Computed values

hybrid DFT (HSE06) predicts that Sc3InN4 (Pm-3m) (1.5 GPa) has a computed smallest direct gap of 1.787 eV.
LAK predicts that Hf2CSb (P6_3/mmc) has an enthalpy of formation of -0.73 eV atom⁻¹.
SevenNet-l3i5 (machine-learned potential) predicts that Ba3InO (Pm-3m) has a lowest optical phonon frequency at Γ (imaginary shown as negative) of 41.12 cm⁻¹.
DFT (PBEsol) gives HfZrMoCu (F-43m) (with the lattice vectors of HfZrMoIr) a lowest optical phonon frequency at Γ (imaginary shown as negative) of 150.0 cm⁻¹, a total EPC strength λ of 0.372 and an electron MFP at 300 K of 5.800 nm.
PET-OMAD-S (machine-learned potential) gives MgMoAu2 (P4/mmm) a lowest optical phonon frequency at Γ (imaginary shown as negative) of 79.25 cm⁻¹.
mBJ gives Ag2CdGeSe3Te (Cm) an average electron effective mass of 0.14 m_e.
M06-HF gives B2Al4AsSb5 (P3m1) (shear strain of +2.25% between the [0001] and [1-100] directions) a computed electronic band gap of 4.76 eV.
LAK gives zircon-type scandium orthovanadate (I4_1/amd) a computed electronic band gap of 3.21 eV. In experiments on it, the optical gap is 3.49 eV (77 K, lowest band of the luminescence excitation spectrum).
r2SCAN+D3(BJ) gives BaBi2O4 (C2/m) (4.5 GPa) (remark: without LO-TO splitting) a highest-frequency Γ mode without LO–TO splitting of 671 cm⁻¹.
r2SCAN+rVV10 predicts that Ru2GeZn (P4/mmm) has a near-Fermi-level density of states (DOS, window half-width ≈ 0.2 eV) of 0.957 states/eV per atom and an average Fermi velocity of 3.838 10⁵ m/s.
hybrid DFT (HSE06) gives full-Heusler ZrNi2In a mean atomic volume of 15.4 Å3/atom.
DFT (r2SCAN) gives Ni2GeSb (P-6m2) a mass density of 8.379 g/cm3, an average nearest-neighbor distance of 2.461 Å, a length of lattice vector a of 3.776 Å, a lattice constant c of 5.004 Å and a mean Ge-site bond distance (CN = 6) of 2.490 Å.
HISS predicts that SrMnSn (P4/nmm) has a maximum site-projected spin moment of 4.610 Bohr magnetons.
DFT (PBEsol) gives Sr2HfSnO6 (C2/m) a mean atomic volume of 13.4 Å3/atom.
DFT (r2SCAN) predicts that half-Heusler TaIrGe (+2% biaxial strain parallel to (110)) (remark: without LO-TO splitting) has a highest-frequency Γ mode without LO–TO splitting of 206 cm⁻¹.
PET-OMat-S (machine-learned potential) predicts that PdAuIn2 (P-3m1) has a single-crystal elastic constant C44 of 25.21 GPa and a Poisson's ratio from the Hill-averaged bulk and shear moduli of 0.415.
DFT (PBEsol) gives Hf3AgCu2 (P4/mmm) a single-crystal elastic constant C33 of 148.4 GPa, a single-crystal elastic constant C44 of 44.17 GPa, a Drude ħω_p (rms average over x, y and z) of 3.812 eV, a Drude ħω_p (ab-plane component) of 4.273 eV, a Drude plasma energy ħω_p along the c axis of 2.658 eV and a bulk resistivity × MFP, directional mean of 10.10 10⁻¹⁶ Ω m².
HISS predicts that ScZn3 (Fm-3m) has a near-Fermi-level density of states (DOS, window half-width ≈ 0.2 eV) of 0.242 states/eV per atom and an average Fermi velocity of 9.942 10⁵ m/s.
PET-OMat-S (machine-learned potential) predicts that In4GaAs2Bi3 (R3m) (remark: metallic, and in good metals electrons carry most of the heat; the lattice part leaves out scattering by electrons, so may be too high) has a lowest optical phonon frequency at Γ (imaginary shown as negative) of 18.14 cm⁻¹, a directionally averaged lattice thermal conductivity κL at 300 K of 1.554 W/m-K, a κ_lat ⊥ c at 300 K of 1.825 W/m-K, a κL along the c axis at 300 K of 1.013 W/m-K and an average lattice thermal conductivity of the isotopically pure crystal at 300 K of 1.556 W/m-K.
DFT (PBEsol) predicts that Ba2LaBiO6 (C2/m) (uniaxial strain ∥ [010]: -3%) (remark: without LO-TO splitting) has a highest-frequency Γ mode without LO–TO splitting of 642 cm⁻¹.
DFT (r2SCAN) predicts that wurtzite GaSb (P63mc) has an enthalpy of formation of -0.22 eV atom⁻¹. Experimentally, GaSb (F-43m) has a formation enthalpy of -41.9 kJ/mol.
hybrid DFT (HSE06) predicts that Ba2LaNbO6 (C2/m) has a minimum distance from La to its nearest neighbors of 2.381 Å and a first-shell La bond distance (max.) of 2.391 Å.
DFT-LDA predicts that TaNb2C (P63/mmc) has a near-Fermi-level density of states (DOS, window half-width ≈ 0.2 eV) of 0.947 states/eV per atom.
SevenNet-0 (machine-learned potential) gives CsRbSe (F-43m) a vL (polycrystal) of 2.398 km s⁻¹, a transverse acoustic velocity vT in polycrystalline form of 1.200 km s⁻¹ and a Debye temperature ΘD from the average sound velocity of 109.9 K.
hybrid DFT (HSE06) predicts that iron pernitride (Pnnm) (with the lattice vectors of RuN2) has a computed electronic band gap of 0.00 eV.
hybrid DFT (HSE06) predicts that Zr6MoSn (Pm-3) has a near-Fermi-level density of states (DOS, window half-width ≈ 0.2 eV) of 1.188 states/eV per atom.
HSEsol gives SrCaZn (P4/nmm) a lowest optical phonon frequency at Γ (imaginary shown as negative) of 64.40 cm⁻¹.
DFT (PBEsol) predicts that Zr3Ni (P4/mmm) has a single-crystal elastic constant C13 of 95.27 GPa, a single-crystal elastic constant C33 of 153.4 GPa, a single-crystal elastic constant C44 of 58.70 GPa, a Drude ħω_p (rms average over x, y and z) of 4.285 eV, a Drude ħω_p (ab-plane component) of 4.353 eV and a Drude plasma energy ħω_p along the c axis of 4.147 eV.
DFT (PBEsol) gives HfPt2Au (I4/mmm) an enthalpy of formation of -0.89 eV atom⁻¹.
PET-OMat-S (machine-learned potential) gives TiPd6In (P4/mmm) a K0 of 154 GPa.
DFT (r2SCAN) predicts that MgZnO2 (P-6m2) (+0.8% uniaxial strain along [1-100]) has an energy relative to the unstrained structure of 0.220 meV/atom and a uniaxial stress σ (positive in tension) of 0.836 GPa.
hybrid DFT (HSE06) predicts that Li2LuO6I (R-3) (at 8 GPa) has a computed electronic band gap of 5.20 eV.